Simulation summary

crystal  space group  case  theory  remark  calculated band gap E_g [eV]  lab value
Be2ZnHgSe4  I-4  -  PBEsol  -  1.59  -
Sc2YAl2N5  R3m  -  SOGGA  doubtful: the gap is so narrow that the bands may be crossed or inverted  0.05  -
2H-AlP  -  -  SCAN  -  2.30  AlP (zincblende, F-43m): band gap 2.45 eV (298 K, indirect)
CoAgSn4  P4/mmm  -  HSE06  -  0.00  -
MgZnO2  P4/mmm  -1% uniaxial strain along [110]  r2SCANh  -  3.27  MgZnO2 (alloy, P63mc): band gap 4.5 eV (film)
AlB2N3  Cm  at 16 GPa  HSE06  -  3.87  -
Ba3Sr4O7  Immm  -2.4% uniaxial strain along [001]  HSE06  -  3.86  -
HfNbCr4  F-43m  -1.5% biaxial strain in the (110) plane  HSE06  -  0.00  -
Ba3SrCa2S6  Cm  -  HSE06  -  3.12  -
In8P5Sb3  Pm  -  r2SCAN+SOC  doubtful: so small a gap may close between the k-points  0.02  -
Pb2GeSSe2  I4mm  on the lattice of Pb2SnSSe2  HSE06  -  1.23  -
LiRbHgTe  F-43m  -  HSE06  -  1.93  -
NaAgMgSnS4  I-4  -  DD-r2SCANH+SOC  -  2.99  -
MgLaAg2Hg2  P-3m1  -  WC  -  0.00  -
BaO4I2  Ccce  -  HSE06  -  2.17  -
RbOsF6  R-3  -  GW (G₀W₀@HSE06)  -  6.56  -
Cd5ZnSe2Te4  P3m1  -  vdW-DF-C09  -  0.31  -
Pb2HgSnSe4  P2/m  -  HISS  -  0.00  -
primitive-mixed CuAu Cu2ZnSnS4  -  -1.2% biaxial strain in the (001) plane  HSEsol  -  1.16  -
NaHgI3  C2/m  -  HSE06  -  2.45  -
antiferroelectric KCN  -  -  HSE06  -  6.89  -
MnIrCoPb  F-43m  at 12 GPa  HSE06  -  0.00  -
HgTl2PbBr4  C2/m  -2.25% biaxial strain in the (010) plane  PBEsol+D3(BJ)  -  1.74  -
Na3BiS4  I-42m  -  evGW@r2SCAN  -  3.82  -